When tetragonal ordered MgS0.5Te0.5 (I-42d, #122) is calculated with DFT (r2SCAN), the c33 is 60.69 GPa, the c44 is 25.77 GPa, the VRH Poisson's ratio is 0.340, the isotropic aggregate VP is 4.760 km/s, the shear sound speed (polycrystalline) is 2.344 km/s and the Debye temperature from elastic constants is 259.4 K.

We ran PET-MAD-S 1.6 (machine-learned potential) on rhombohedral ordered In0.8Ga0.2Sb0.6As0.4 (R3m, #160) and found that its lowest zone-center optical phonon frequency (negative if imaginary) is 26.89 1/cm.

When orthorhombic AsBiIn3P (Imm2, #44) is calculated with DFT-PBEsol, the B0 is 50 GPa.

We ran DFT-PBEsol on Sr2AuSb (Fm-3m) and found that its E_form is -0.91 eV atom⁻¹.

We ran BLYP on antifluorite magnesium methanide (+3% equibiaxial strain in (001)) and found that its calculated Eg (direct) is 1.033 eV.

We ran DFT-PBEsol on tetragonal IO2PbSb (I4mm, #107) and found that its E_form is -1.20 eV atom⁻¹.

We ran B3LYP on monoclinic BClMg2N2 (C2/c, #15) and found that its calculated electronic band gap is 5.14 eV.

We ran WC on KInO2 (P63/mmc) and found that its CBM effective mass is 0.31 m₀.

We ran OFR2 on monoclinic AgBr2Cl2Cu (C2, #5) (remark: not the ground state) and found that its magnetic moment is 0.00 Bohr magnetons per atom.

We ran PET-MAD-S 1.6 (machine-learned potential) on MgZn2Se3 (P3m1) and found that its isotropic shear modulus μ (Hill approximation) is 24.55 GPa, its Hill-averaged Young's modulus is 64.16 GPa, its c11 is 94.23 GPa, its c12 is 37.67 GPa, its c13 is 32.39 GPa and its c33 is 104.1 GPa.

When InGa3As3N (Pm) is calculated with N12, the calculated electronic band gap is 0.00 eV.

When orthorhombic ordered Sn0.1Si0.5Ge0.4 (Imm2, #44) is calculated with DFT-PBEsol, the calculated electronic band gap is 0.28 eV.

We ran HSE03 on FeCo2Ga (Fm-3m) (+2.4% biaxial strain in the (001) plane) and found that its average volume per atom is 12.4 A^3/atom. In experiments on unstrained FeCo2Ga (Fm-3m), the volume is 11.80 Å³/atom (diffraction).

We ran DFT-PBEsol on tetragonal La2O5Te2Zr2 (I4/mmm, #139) (at 6 GPa) and found that its average volume per atom is 18.8 A^3/atom.

When ZnAl2Se4 (I-42m) (+2% biaxial strain in the (110) plane, other dimensions held) is calculated with PET-MAD-S 1.6+D3(BJ) (machine-learned potential) (remark: without LO-TO splitting), the ω_max(Γ) is 406 1/cm.

We ran DFT (LDA) on ε-InSe (P-6m2) and found that its average volume per atom is 27.9 A^3/atom.

When hexagonal AlC4TaTi6 (P-6m2, #187) is calculated with DFT (r2SCAN), the cell parameter a is 3.045 Å, the lattice parameter c is 19.14 Å, the density is 5.870 g/cm³ and the mean NN distance is 2.240 Å.

When Sc2ZrN2 (R-3m) is calculated with DFT-PBEsol, the lowest zone-center optical phonon frequency (negative if imaginary) is 158.0 1/cm, the e-ph resistivity at room temperature (I ∥ ab) is 18.08 μΩ cm, the phonon-limited resistivity along the c axis at room temperature is 43.99 μΩ cm, the total EPC strength λ is 0.141 and the average distance an electron travels between collisions at room temperature is 14.90 nm.

When cubic F6MgPd (Fm-3m, #225) is calculated with SevenNet-l3i5 (machine-learned potential), the E_form is -2.11 eV atom⁻¹.

When orthorhombic Ga2InP3 (Cmc2_1, #36) (-1.2% equibiaxial strain in (100)) is calculated with DFT-PBEsol, the lowest zone-center optical phonon frequency (negative if imaginary) is 49.96 1/cm.

We ran DFT-PBEsol on orthorhombic HfO2 (hafnium(IV) oxide) (Pca2_1, #29) (uniaxially strained by +1% along [100], zero transverse strain) and found that its strain energy per atom is 1.315 meV/atom and its uniaxial stress (+ tensile, − compressive) is 3.756 GPa.

We ran PET-OMAD-S (machine-learned potential) on orthorhombic C5NbSi4 (Imm2, #44) (remark: without LO-TO splitting) and found that its ω_max(Γ) is 827 1/cm.

We ran DFT-PBEsol on CsNaMg2As2 (P4mm) and found that its Debye temperature from elastic constants is 200.6 K.

When monoclinic Ca4ClF7 (Pm, #6) is calculated with DD-PBE0, the calculated Eg (direct) is 9.958 eV.

When hexagonal LaInO3 (lanthanum indium oxide) (P6_3/mmc, #194) is calculated with DFT (r2SCAN), the calculated Eg (direct) is 2.930 eV.

When hexagonal IrRh2Zn3Zr3 (P-62m, #189) is calculated with MACE-MPA-0 (machine-learned potential), the c44 is 53.97 GPa, the VRH Poisson's ratio is 0.397, the isotropic aggregate VP is 4.223 km/s, the shear sound speed (polycrystalline) is 1.747 km/s and the Debye temperature from elastic constants is 227.9 K.

When orthorhombic BaMg2S3 (Immm, #71) is calculated with HLE16, the CBM effective mass is 0.61 m₀.

When tetragonal ordered TaNbGe0.5Si0.5 (P4mm, #99) (using the Ta2Zr2GeSi cell parameters) is calculated with DFT (r2SCAN), the calculated electronic band gap is 0.00 eV.

When PdPt7Si4 (I-42m) is calculated with PET-OMat-S (machine-learned potential), the E_form is -0.71 eV atom⁻¹.

We ran hybrid DFT (HSE06) on monoclinic Ca2O8Ti3 (C2/m, #12) (at 15 GPa) and found that its calculated Eg (direct) is 4.760 eV.

We ran DFT-PBEsol on trigonal ordered Cd0.875Hg0.125Te (P3m1, #156) and found that its lowest zone-center optical phonon frequency (negative if imaginary) is 13.58 1/cm, its average lattice thermal conductivity at room temperature is 2.353 W/m·K, its in-plane (⊥ c) lattice thermal conductivity at room temperature is 2.468 W/m·K, its lattice thermal conductivity κL along c at room temperature is 2.121 W/m·K and its mean κ_lat of the monoisotopic crystal at room temperature is 2.376 W/m·K.

We ran TM on YLaAl2Si2 (P-3m1) and found that its E_form is -0.69 eV atom⁻¹.